| compound | space group | system | functional | remark | result | measured |
|---|---|---|---|---|---|---|
| monoclinic HfZrN2 (010) | C2/m, No. 12 | film 4.8 angstroms in thickness | r²SCAN | - | γ_surf 2.63 J m⁻² | - |
| monoclinic Pt3Ni5Si8 | Pm, No. 6 | neutral silicon vacancy (site 1 of 8), 32-atom supercell | r²SCAN | - | density of electronic states g(E) within roughly 0.4 eV on either side of the Fermi level 0.278 states/eV per atom | - |
| α-Ti3C2Si | - | neutral antisite carbon on the silicon sublattice, 48-atom supercell | GGA-PBEsol | - | average outward relaxation of the first-neighbor shell around the defect -0.049 Å; maximum host-atom displacement 0.173 Å | - |
| WMoGe2Si2 | - | (100) film, about 8 Å thick (on the ordered crystal's own axes), with V for the outermost Ge | GGA-PBE | - | mean nearest-neighbour (NN) spacing 2.596 Å; thickness d from the bottommost to the topmost atom 6.647 Å; substituent–host nearest-neighbor distance in the film 2.565 Å | - |
| trigonal Ag4BrI3 | P3m1, No. 156 | tellurium substitutional on iodine (site 1 of 3), 1/12 substitution | GGA-PBEsol | - | lattice parameter along the a axis 4.486 Å; unit-cell parameter c 14.74 Å; average distance from the impurity site to the 4 nearest atoms 2.657 Å; lattice volume change on a per-atom basis -0.820 % | - |
| CoNi2 | P-3m1 | - | LDA | - | total magnetic moment per atom 0.99 μB/atom | - |
| tetragonal TiNiCuZn | P4mm, No. 99 | - | MS2 | - | density of electronic states g(E) within roughly 0.4 eV on either side of the Fermi level 0.699 states/eV per atom | - |
| rhombohedral TiBiAl2O6 | R3, No. 146 | - | r²SCAN | doubtful: it includes the strain energy of another functional's geometry | enthalpy of formation -2.66 eV/atom | - |
| ZnAlGaP2I2 | - | 2D sheet | HSEsol | doubtful: the step to a band edge, which was taken from another method's bands, may not hold here | theoretical band gap 2.66 eV | - |
| Be2Cd4ZnHgSe8 | Cm | - | GGA-PBE | - | mh* (harmonic average over directions) 0.219 mₑ; enthalpy of mixing ΔH_mix from the Pm end members BeCd2ZnSe4 and BeCd2HgSe4 2.235 meV/atom | - |
| CuAu-ordered InGaP2 | P-4m2 | - | PET-MAD-S 1.6+D3(BJ) (machine-learned potential) | - | elastic-constant Debye temperature TD 346.2 K | - |
| orthorhombic perovskite SrZrO3 | Pnma, No. 62 | - | rigid-ion Morse (force field) | - | V/N 14.0 Å³/atom | volume = 13.79 Å³/atom (diffraction) |
| ScAlN2 | R-3m | Ga substituting for Al, 1 in 7 | GGA-PBEsol | - | ΔE_sub 2.31 eV | - |
| hexagonal Ru3Rh | P-6m2, No. 187 | neutral antisite rhodium on the ruthenium sublattice (next to 12 Ru), Ru-rich case, periodic cell with 36 atoms | r²SCAN | - | ΔEf 0.20 eV | - |
| tetragonal Mo2CuNiAl8 | P4/mmm, No. 123 | neutral molybdenum vacancy (next to 8 Al and 2 Ni), 24-atom supercell | GGA-PBEsol | - | density of electronic states g(E) within roughly 0.4 eV on either side of the Fermi level 0.386 states/eV per atom | - |
| Mg5ZnO6 | - | (100) film, about 13 Å thick | LAK | - | ionization energy 5.38 eV | - |